DFT results

| Formula | Symmetry | Case | Theory | Remark | Result | measured |
|---|---|---|---|---|---|---|
| Li$_{2}$CaGeSe$_{4}$ | #121 | - | mBEEF | doubtful: it relaxed to a cell whose proportions differ from the given one's by over 8% | hole eff. mass (directional harmonic avg.) 0.719 m₀ | - |
| TaHf$_{2}$Se$_{6}$ | #12 | - | r²SCAN | - | DOS near E$_{F}$ (about ±0.2 eV) 0.309 states/eV per atom | - |
| PdSBr | #12 | - | rev-vdW-DF2 | doubtful | effective mass of electrons 0.59 m₀ | - |
| CrPd$_{8}$ | #139 | (110)-layered antiferromagnetic order | PBEsol+SOC | - | calculated band gap E$_{g}$ 0.00 eV | - |
| Pt$_{2}$In | #194 | - | r²SCAN | - | DOS near E$_{F}$ (about ±0.2 eV) 0.267 states/eV per atom | - |
| SnGe$_{5}$SeTe$_{5}$ | #8 | +3% [001] uniaxial strain, lateral dimensions fixed | HSE06 | - | calculated band gap E$_{g}$ 0.64 eV | - |
| VS$_{2}$H | #160 | same cell size and shape as NbS$_{2}$H | HSE06+D3(BJ) | - | calculated smallest valence-to-conduction band gap at the same k-point 1.646 eV; polycrystalline shear modulus in the Voigt-Reuss-Hill approximation 28.38 GPa; VRH-averaged elastic modulus E 66.12 GPa; second-order elastic constant C$_{11}$ 133.7 GPa; second-order elastic constant C$_{12}$ 55.68 GPa; second-order elastic constant C$_{13}$ -2.05 GPa | - |
| Ga4GeSb2Te | Cm | - | optB88-vdW | doubtful: it includes the strain energy of another functional's geometry | E$_{form}$ -0.13 eV per atom | - |
| FePd$_{3}$Pt$_{5}$ | #44 | FM spin arrangement | TASK | - | DOS near E$_{F}$ (about ±0.4 eV) 0.801 states/eV per atom; spin polarisation of the electronic states near the Fermi level -14.31 %; maximum local spin moment 3.684 Bohr magnetons | - |
| Ru$_{2}$CuAl$_{6}$ | #12 | ordered C2/m structure | MACE-MPA-0 (machine-learned potential) | - | transverse elastic wave velocity in the polycrystal 2.840 km s⁻¹; θ$_{D}$ from the mean sound velocity 371.1 K | - |
| Ti$_{2}$Cu$_{3}$ | #139 | +1% biaxial strain parallel to (001), zero out-of-plane strain | optB88-vdW | - | net magnetic moment μ 0.18 μ_B/atom | - |
| GaAl3P2As2 | C2 | - | r²SCAN | - | E$_{form}$ -0.63 eV per atom | - |
| Ba$_{2}$HfSTe$_{2}$Se | #71 | under biaxial strain of +0.8% in the (010) plane | CHGNet 0.3.0 (machine-learned potential) | - | ΔE vs. the undeformed cell 0.609 meV atom⁻¹; average in-plane stress (σ$_{xx}$ + σ$_{yy}$)/2 (tensile > 0) 0.351 GPa | - |
| SiSe$_{2}$ | #72 | +1.5% [100] uniaxial strain | HSE06+D3 | - | unit-cell parameter a 5.973 Å; b lattice parameter 10.32 Å; cell parameter along the c axis 5.854 Å; crystallographic density D$_{x}$ 3.424 g/cm³; average nearest-neighbor distance ⟨d$_{NN}$⟩ 2.275 Å; distance from silicon to the closest atom in its first coordination shell 2.275 Å | SiSe2 (Ibam): a = 5.998, b = 9.669, c = 5.851 Å (diffraction, on the paper's own axes); unstrained SiSe2 (Ibam): density 3.65 g/cm³ |
| Y$_{3}$Ag$_{2}$Al$_{7}$ | #166 | - | vdW-DF2 | - | DOS near E$_{F}$ (about ±0.4 eV) 0.385 states/eV per atom | - |
| V$_{6}$Zn$_{2}$N | #123 | - | rSCAN | doubtful: it includes the strain energy of another functional's geometry | E$_{form}$ -0.38 eV per atom | - |
| MnFe$_{2}$In$_{3}$ | #65 | - | r²SCAN | - | DOS near E$_{F}$ (about ±0.2 eV) 0.515 states/eV per atom; spin polarisation of the electronic states near the Fermi level -43.21 %; maximum local spin moment 3.544 Bohr magnetons | - |
| Li$_{5}$HCl$_{4}$ | #139 | +1% [110] uniaxial strain | HSE03 | - | calculated band gap E$_{g}$ 5.60 eV | - |
| Si2HCl5 | P21/c | at 0.5 GPa | r2SCAN+D3(BJ) | - | volume per atom 24.7 Å^3/atom | - |
| ZrPtSi | #189 | - | r²SCAN | - | crystallographic density D$_{x}$ 10.59 g/cm³; average nearest-neighbor distance ⟨d$_{NN}$⟩ 2.577 Å; unit-cell parameter a 6.588 Å; cell parameter along the c axis 3.934 Å; avg. NN distance at the Zr site (15 neighbors) 3.058 Å | - |
| CH4N2O | P21212 | - | PET-MAD-S 1.6+D3(BJ) (machine-learned potential) | without LO-TO splitting | highest-frequency Γ mode without LO–TO splitting 3602 cm⁻¹ | - |
| BaSn$_{5}$ | #191 | - | GGA-PBEsol | - | E$_{form}$ -0.39 eV per atom | - |
| RbCaSbI$_{6}$ | #149 | - | GGA-PBEsol | - | second-order elastic constant C$_{33}$ 6.31 GPa; second-order elastic constant C$_{44}$ 4.16 GPa; Voigt-Reuss-Hill Poisson ratio ν$_{VRH}$ 0.333; longitudinal acoustic velocity (polycrystalline average) 1.779 km s⁻¹; transverse elastic wave velocity in the polycrystal 0.891 km s⁻¹; θ$_{D}$ from the mean sound velocity 82.55 K | - |
| BaTiAs2O8 | P-3 | +4.5% biaxial strain in the (0001) plane | ωB97X | - | calculated smallest valence-to-conduction band gap at the same k-point 9.485 eV | - |